LaPtAlO6 (P312), -3% biaxial strain in the (10-10) plane
functional: BLYP
theoretical VBM–CBM gap: 0.00 eV

iron hemiboride (No. 140), under an applied pressure of 3 GPa
functional: LDA
theoretical VBM–CBM gap: 0.00 eV
experiment: Fe2B (I4/mcm) at ambient pressure: band gap = 0 eV (a metal, no gap)

ordered Si4Sn0.5Ge2.5C (No. 42), under +0.75% shear between [100] and [010]
functional: SOGGA11
theoretical VBM–CBM gap: 0.00 eV

AgCd2AlSe4 (No. 38)
functional: HSE12
theoretical VBM–CBM gap: 0.57 eV

RbIrSbO6 (No. 149), under +3.6% shear between [11-20] and [0001]
functional: r2SCAN
remark: doubtful: the gap is so narrow that the bands may be crossed or inverted
theoretical VBM–CBM gap: 0.09 eV

C7BrF4N (No. 33), under an applied pressure of 4 GPa
functional: HSE06+D3
theoretical VBM–CBM gap: 3.96 eV

BaAl2O4 (P6322), -1.2% uniaxial strain along [0001]
functional: PBEsol
theoretical VBM–CBM gap: 3.89 eV
experiment: BaAl2O4 (P63): optical gap = 6.5 eV (roughly, at 10 K, by ultraviolet excitation spectroscopy, on a powder)

Sr3Pd3Ga2Sn (No. 38)
functional: HSE06
theoretical VBM–CBM gap: 0.00 eV